DFT results

Formula & Symmetry & Method & Remark & Cell volume per atom [Å³/atom] & experiment \\
\hline
Bi$_{4}$S$_{2}$TeSeCl$_{4}$ & Cm, #8 & r2SCAN+D3(BJ) & - & 29.7 & - \\
HfMoWO9 & P4mm & DFT-r2SCAN & - & 14.8 & - \\
CaIr2GaSi & P4/nmm & r2SCAN+SOC & - & 17.2 & - \\
Ti3Cu2AgS8 & R-3m & DFT-PBEsol & - & 17.6 & - \\
US2Cl2 & R-3m & r2SCAN+D3(BJ) & - & 27.5 & - \\
SnGe$_{4}$Si$_{7}$ & Cm, #8 & DFT-PBEsol & - & 21.9 & - \\
Cu4In4TeSe3S4 & P1 & DFT-HSE06 & - & 23.8 & - \\
CeSnS$_{4}$ & P4/mmm, #123 & MS1 & - & 23.1 & - \\
Li$_{2}$RhGa & F$\bar{4}$3m, #216 & SCAN+rVV10 & - & 12.8 & volume 13.72 Å³/atom (diffraction) \\
Ca3PBrCl2 & P4/mmm & vdW-DF2 & - & 28.5 & - \\
NiPdIr4Si4 & C2/m & DFT-PBEsol & - & 13.8 & - \\
hcp Au & P63/mmc & EAM (force field) & - & 17.0 & volume 17.77 Å³/atom (diffraction) \\
9R-BaSiO$_{3}$ & - & DFT-PBEsol & - & 11.7 & - \\
Zr6MoWN12 & Cm & DFT-PBEsol & - & 12.2 & - \\
ZrNiCuSi$_{2}$ & I$\bar{4}$m2, #119 & r2SCAN+rVV10 & - & 13.8 & - \\
ordered CsCu$_{3}$STe$_{0.5}$Se$_{0.5}$ & Cm, #8 & DFT-r2SCAN & - & 29.6 & - \\
SrMgZn2Ga2 & C2/m & DFT-PBEsol & - & 20.3 & - \\
NiAs-type ZrTe & - & DFT (LDA) & - & 23.0 & volume 22.49 Å³/atom (diffraction) \\
TaCrMo$_{4}$ & P2/m, #10 & DFT-PBEsol & - & 15.0 & - \\
Zr$_{3}$Fe$_{2}$Cu & P4/mmm, #123 & DFT-PBEsol & - & 15.8 & - \\
ordered MoS$_{0.5}$Se$_{0.5}$Te & C2/m, #12 & PET-MAD-S 1.6+D3(BJ) (machine-learned potential) & - & 22.4 & - \\
Rh$_{4}$Co$_{6}$NiRu & P$\bar{1}$, #2 & DFT-r2SCAN & doubtful & 12.3 & - \\
Y$_{3}$AsP$_{2}$O$_{12}$ & C222, #21 & MACE-MPA-0 (machine-learned potential) & - & 21.6 & - \\
double perovskite Sr$_{2}$IrCuO$_{6}$ & - & DFT-r2SCAN & not the ground state & 12.2 & - \\